First-principles data

Calculations on YGa3 (Pm-3m) with DFT (PBEsol) (remark: doubtful) yield a ⟨vF⟩ of 6.530 10⁵ m/s.
With HSE06 hybrid DFT, we obtain for a two-dimensional (2D) nanosheet of Sb4S3Se3 (-1% biaxial strain in its plane) (remark: doubtful) an electron affinity of 4.3 eV.
With WC, we obtain for BaCuSF (P4/nmm) (on the lattice of BaCuSeF) a computed smallest valence-to-conduction band gap at the same k-point of 1.644 eV. As measured, BaCuSF (P4/nmm) has a band gap of 3.2 eV (298 K, bulk sample, undoped).
With r2SCAN meta-GGA, we obtain for wurtzite indium(III) nitride a single-crystal elastic constant C44 of 50.71 GPa, a Poisson's ratio (Voigt–Reuss–Hill average) of 0.322, an empirically predicted hardness HV of 8.536 GPa, a longitudinal wave speed cL in a polycrystal of 5.607 km s⁻¹, a vt (polycrystal) of 2.875 km s⁻¹ and a Debye temperature from elastic constants of 383.4 K. In the lab, it shows a Vickers hardness of 11.2 GPa and a Debye temperature of 674 K (300 K). In the lab, InN (P63mc) shows a C44 of 55 GPa (film, grazing-incidence inelastic x-ray scattering).